Li3Ni3AgO8 (R-3m) (at 15 GPa) was studied in RPBE, where its magnetic moment per atom equals 0.2 Bohr magnetons per atom.
ordered Mg0.5Zn0.5O (C2/m) (-3.6% uniaxial strain along [100], other dimensions held) was studied in rigid-ion Morse (force field), where its strain energy per atom equals 12.99 meV atom⁻¹ and its uniaxial stress (tension positive) equals -12.71 GPa.
CdHgZnS3 (P3m1) was studied in PET-MAD-S 1.6 (machine-learned potential) (remark: without LO-TO splitting), where its highest Γ-point phonon frequency equals 323 1/cm.
Within GGA-PBEsol, NbMo (Pm-3m) is found to have a bulk elastic modulus of 234 GPa.
Within LDA, TiTa2NbO8 (Immm) (at 6 GPa) is found to have a near-Fermi-level density of states (DOS, window half-width ≈ 0.4 eV) of 0.509 states/eV per atom.
Within SevenNet-0 (machine-learned potential), La5YO9 (R3) (remark: without LO-TO splitting) is found to have a highest Γ-point phonon frequency of 500 1/cm.
Within rev-vdW-DF2, Ba2NiB6O12 (R-3) (remark: doubtful) is found to have a m_e* of 5.36 m_e.
Within LDA, Pd4AuAgSn4 (Pm) is found to have a near-Fermi-level density of states (DOS, window half-width ≈ 0.2 eV) of 0.340 states/eV per atom.
NbNi9Ga2 (P4/mmm) (+2% biaxial strain in the (001) plane, other dimensions held) was studied in LAK (remark: doubtful: the average over energy may be far from the value at the Fermi level itself, and can even change the other way), where its near-Fermi-level density of states (DOS, window half-width ≈ 0.4 eV) equals 0.543 states/eV per atom.
An isolated sheet of TaWS2Se2 (+0.8% uniaxial strain in its plane, at right angles to a shortest lattice vector) was studied in PBE+SOC (remark: doubtful), where its work function equals 5.5 eV.
Au2CoGaF7 (Imma) was studied in r²SCAN, where its magnetic moment per atom equals 0.3 Bohr magnetons per atom.
Within GGA-PBE, LuAg2FeO4 (C2/m) is found to have a V/N of 14 Å³ per atom.
YAl3N4 (Cmmm) was studied in r²SCAN, where its V/N equals 10 Å³ per atom.
Within r²SCAN+D3(BJ), Zr3Se2S4 (P-1) (remark: doubtful) is found to have a m_e* of 0.60 m_e.
Within r²SCAN, SnSi3 (P-4m2) is found to have a V/N of 23 Å³ per atom.
KAlF4 (I-4m2) (+3% shear strain between [100] and [001]) was studied in GGA-PBE, where its calculated minimum direct band gap equals 6.433 eV.
CdI2-type SnSe2 was studied in LDA, where its V/N equals 24 Å³ per atom. Experimentally, it has a volume of 25.73 Å³/atom (diffraction).
MoReS2Te2 (Imm2) was studied in GGA-PBEsol, where its V/N equals 21 Å³ per atom.
Within GGA-PBE, FePt (R-3m) (spins ferromagnetic) is found to have a magnetic moment per atom of 1.6 Bohr magnetons per atom. When FePt (L1_0, P4/mmm) is measured, the saturation moment per atom is 1.7 μB (approximate value, magnetometry).
Within GGA-PBE, Sr2CrZn4Ge (Cmcm) is found to have an E_f of -0.1 eV atom⁻¹.
Within HSE06, TiSnSe4 (P3m1) (remark: doubtful: the step to a band edge, which was taken from another method's bands, may not hold here) is found to have a calculated minimum direct band gap of 0.890 eV.
Li2HOCl (Pnma) was studied in GGA-PBEsol, where its E_f equals -1.7 eV atom⁻¹.
Within PET-OMat-S+D3(BJ) (machine-learned potential), Zn2TiSnO6 (R3) is found to have a V/N of 11 Å³ per atom.
ordered Cs0.5Rb0.5Br (P4/mmm) was studied in AM05, where its V/N equals 39 Å³ per atom.